Simulation summary

1. 4H-InP: DD-r2SCANH with spin-orbit coupling theoretical band gap 1.5 eV [expt.: InP (sphalerite, F-43m): band gap = 1.35 eV (at Γ)]
2. KPt3AlO8 (No. 166): r²SCAN shear modulus 32 GPa, modulus of elasticity 80 GPa
3. U2O5 (No. 12): r2SCAN+U V/N 13 Å³/atom [expt.: U2O5 (Pnma): volume = 16.04 Å³/atom (diffraction)]
4. KAg3Te2 (No. 12): HSEsol V/N 27 Å³/atom [expt.: volume = 27.66 Å³/atom (diffraction)]
5. Ge3B2O9 (No. 5): GGA-PBE E_form -1.9 eV per atom
6. CoTe2I4 (No. 13): r2SCAN+U+rVV10 density 5.36 g/cm3, formation energy ΔEcp relative to the most competing phases 69 meV/atom
7. Li3YSb2 (P-3m1): GGA-PBE V/N 21 Å³/atom
8. S3O4Cl6 (C2): r2SCAN+D4 density 2.00 g/cm3, formation energy ΔEcp relative to the most competing phases 186 meV/atom
9. Mn4Co3Al (No. 229): r²SCAN magnetic moment per atom 2.0 μ_B/atom
10. Tl4Ca3Mn2S7 (No. 156): r²SCAN EFM − E_min (minimum over collinear and non-collinear orders) 260 meV per magnetic atom
11. RbY2SbO5 (Fmmm): r²SCAN E_form -2.7 eV per atom
12. TlAl(SO4)2 (R-3m): r²SCAN density 4.12 g/cm3, formation energy ΔEcp relative to the most competing phases 50 meV/atom, cohesion energy 4.67 eV per atom